formula; space group; experiment; functional; result
Na4CaCd3Zr2O10; P-1; -; HSE06; energy of formation -2.19 eV per atom
Cu3GaO6; R-3m, #166; -; r2SCAN; net moment 0.00 μB per atom
Zr3C; P3m1; -; r2SCAN; "density 6.23 g/cm³; energy above competing phases 15 meV/atom; cohesive energy 6.71 eV/atom; states at Fermi level 0.40 per eV per atom"
Cr2Se2IBr; Pm, #6; -; HSE06; calculated band gap 1.54 eV
V3Tc3MnRu; R-3m, #166; -; r2SCAN+rVV10; net moment 0.39 μB per atom
Sn3Si; I-42d, #122; -; r2SCAN; "density 5.16 g/cm³; energy above competing phases 88 meV/atom; cohesive energy 3.52 eV/atom"
Cu2ScAlO4; C2/c; -; r2SCAN; energy of formation -2.40 eV per atom
Bi2As; C2/m, #12; -; r2SCAN+rVV10; bulk modulus 37 GPa
CrAs; P63/mmc; CrAs (zincblende, F-43m): saturation moment per atom = 1.5 μB (film, 300 K, epitaxial on GaAs(001), field in plane, SQUID magnetometry); r2SCAN; net moment 0.00 μB per atom
Pt2O2(SeO3); Cmcm, #63; -; r2SCAN+rVV10; volume 13.4 Å³ per atom
LiFeP2O7; P21/m; LiFeP2O7 (P21): ordered moment = 4.6 μB (for Fe, at 1.5 K); r2SCAN+U; "largest atomic moment 4.01 μB; magnetisation 0.00 T; lead of parallel spins over the best other order -58 meV per magnetic atom"
Mn2IrPtAlSi; P2_1/m, #11; -; r2SCAN; energy of formation -0.71 eV per atom
Be10Si3O16; Pmn2_1, #31; -; r2SCAN; volume 8.2 Å³ per atom
InNbO3; P21/c; -; r2SCAN; "density 5.84 g/cm³; energy above competing phases 22 meV/atom; cohesive energy 5.80 eV/atom"
BiGaO3; Cmcm, #63; -; DD-r2SCANH with spin-orbit coupling; excess of the least direct gap over the band gap by DD-r2SCANH 0.47 eV
Cs7Li5As28; Fd-3m; -; HSE06; net moment 0.00 μB per atom